Within BEEF-vdW, the In5NiPd6 (001) surface in Immm, orthorhombic (19.4 Å thick film) (remark: doubtful: it includes the strain energy of another functional's geometry) is found to have a surface formation energy of 0.68 J/m^2. Pt substituting for Ta in M-type LuTaO4 in C2/c (1 in 4) was studied in r²SCAN, where its total magnetization of the cell equals 1 μ_B and its largest single-site spin moment (m_max) equals 0.397 μ_B. Nb8Ge in Fmmm was studied in PBEsol, where its mean density of states in a window of roughly ±0.2 eV centred on E_F equals 0.950 states/eV per atom, its polycrystalline shear modulus in the Voigt-Reuss-Hill approximation equals 50.27 GPa, its Hill-averaged Young's modulus equals 138.1 GPa, its ν_VRH equals 0.374, its longitudinal wave speed c_L in a polycrystal equals 5.338 km s⁻¹ and its polycrystalline transverse sound velocity equals 2.398 km s⁻¹. Within r²SCAN+D3(BJ), a Cu-on-Ti substitution in TiS2 in P-3m1, trigonal (on 1 of 9 sublattice sites) is found to have a mean density of states in a window of roughly ±0.4 eV centred on E_F of 0.262 states/eV per atom, a degree of spin polarisation around E_F of 13.63 %, a total magnetization of the cell of 1.873 μ_B and a largest single-site spin moment (m_max) of 0.508 μ_B. Within HSE06, the In3Se (10-10) surface in R-3m, rhombohedral (6.8 Å thick film) (remark: doubtful: it includes the strain energy of another functional's geometry) is found to have a surface formation energy of 0.26 J/m^2. A neutral C interstitial defect in ZnCu6Ni in P4/mmm, tetragonal (supercell size: 32 atoms) was studied in vdW-DF3-opt1, where its mean density of states in a window of roughly ±0.4 eV centred on E_F equals 0.341 states/eV per atom. the Zr2HfCa3N6 (100) surface in C2/m, monoclinic (21.1 Å thick film) was studied in HSEsol, where its theoretical energy gap equals 1.38 eV. Within HSE06, a La-on-Th substitution in ThBaK2S4 in P2/m, monoclinic (on 1 of 4 sublattice sites) (remark: doubtful: it includes the strain energy of another functional's geometry) is found to have an energy of substitution of 2.15 eV. Within HSE06, a (001) film of MnNi2 (about 11 Å thick ({100} on the underlying cubic axes), with Fe for the outermost Mn) is found to have a net spin moment of 1.61 μB per atom. the GaRhYCa (010) surface in Amm2, orthorhombic (6.0 Å thick film) was studied in HSE12s, where its theoretical energy gap equals 0.00 eV. Within PET-OMat-S (machine-learned potential), YLaNa2Te2S2 in P2/m, monoclinic is found to have a volume of 29.9 Å³/atom. Se substituting for Te in MgCdSTe in Pmm2 (1 in 8) was studied in r²SCAN+D4, where its theoretical largest energy gap near the Fermi level equals 1.588 eV and its theoretical gap between the highest occupied and lowest unoccupied levels equals 1.588 eV. Within HSE06, an In-on-Ga substitution (next to 1 As and 3 P) in Ga3P2As in P63mc, hexagonal (on 1 of 24 sublattice sites) is found to have a theoretical largest energy gap near the Fermi level of 1.763 eV and a theoretical gap between the highest occupied and lowest unoccupied levels of 1.763 eV. Mo3Zr2Ge4 in P21/c, monoclinic was studied in r²SCAN, where its mean density of states in a window of roughly ±0.4 eV centred on E_F equals 0.613 states/eV per atom. the ZnIr3Ru2 (110) surface in P4/mmm, tetragonal (7.6 Å thick film) was studied in HSE06, where its work function equals 5.22 eV. Within optB88-vdW, a Sn-on-In substitution in Ni3Sn-type InTi3 (on 1 of 6 sublattice sites) is found to have a mean density of states in a window of roughly ±0.4 eV centred on E_F of 1.254 states/eV per atom. The (0001) surface of Sc6Sn2O in P-3m1 (20.4 Å film) was studied in HISS, where its work function equals 3.98 eV. Within HSE12s, the Ni2Fe3Mn (110) surface in P4mm, tetragonal (4.0 Å thick film) is found to have a work function of 4.26 eV. A neutral native Mg interstitial in Zr4Mg2CN in P-3m1, trigonal (pure-element reservoirs, 32-atom supercell) was studied in PET-OMAD-S (machine-learned potential), where its formation energy E_f equals 1.83 eV. The neutral Ti vacancy (next to 8 Al, 1 Ta and 3 Ti) in Al6TaTi5 in Cmmm, orthorhombic (pure-element reservoirs, 36-atom supercell) was studied in r²SCAN, where its formation energy E_f equals 2.31 eV. Al3IrFe2 in P4/mmm, tetragonal was studied in PBEsol+SOC, where its net spin moment equals 0.20 μB per atom. Within r²SCAN+D3(BJ), the (100) surface of MgSc2Au2 in P4/mbm (15.3 Å film) is found to have a surface formation energy of 1.81 J/m^2. Within r²SCAN, the Sn2Ta (100) surface in Fddd, orthorhombic (5.6 Å thick film) is found to have an avg. NN distance r_NN of 2.754 Å, a film thickness measured between the outermost atomic centers of 4.716 Å and a min. internuclear distance of 2.636 Å. HfTe4 in P4/mcc, tetragonal was studied in HSE06, where its mean density of states in a window of roughly ±0.4 eV centred on E_F equals 0.140 states/eV per atom. Within r²SCAN, SnHgCu2Se3S in Cm, monoclinic is found to have a theoretical energy gap of 0.00 eV. Within HSE12s, Nb substituting for W (next to 6 Se) in W3MoS2Se6 in Cm (1 in 6) is found to have a theoretical largest energy gap near the Fermi level of 0.776 eV and a theoretical gap between the highest occupied and lowest unoccupied levels of 0.000 eV. A neutral Sb-on-As antisite defect (site 1 of 4) in Al7As4Sb3 in Cm, monoclinic (supercell size: 28 atoms) was studied in LDA, where its theoretical largest energy gap near the Fermi level equals 0.911 eV and its theoretical gap between the highest occupied and lowest unoccupied levels equals 0.911 eV. As measured, Al7As4Sb3 (alloy, F-43m) has a band gap of 1.64 eV (film, photocurrent spectrum). CuSc4Mg3 in P4/mmm, tetragonal was studied in PBEsol, where its mean density of states in a window of roughly ±0.2 eV centred on E_F equals 1.102 states/eV per atom. CrB4 in Pnnm, orthorhombic was studied in WC, where its mean density of states in a window of roughly ±0.4 eV centred on E_F equals 0.123 states/eV per atom. Within HSE06+BSE, KCsSiF2Br2Cl2 in F222, orthorhombic is found to have a binding energy of the first direct exciton of 1.560 eV, a photon energy of the first optically allowed exciton resonance of 4.188 eV and a refractive index at 589 nm including excitonic effects of 1.753. The (100) surface of Y2ScAu in Imm2 (7.1 Å film) was studied in PBEsol+SOC, where its mean density of states in a window of roughly ±0.2 eV centred on E_F equals 1.156 states/eV per atom. In2BaTe4 in P4/nbm, tetragonal was studied in r²SCAN (remark: doubtful), where its m_e* equals 0.27 m_e.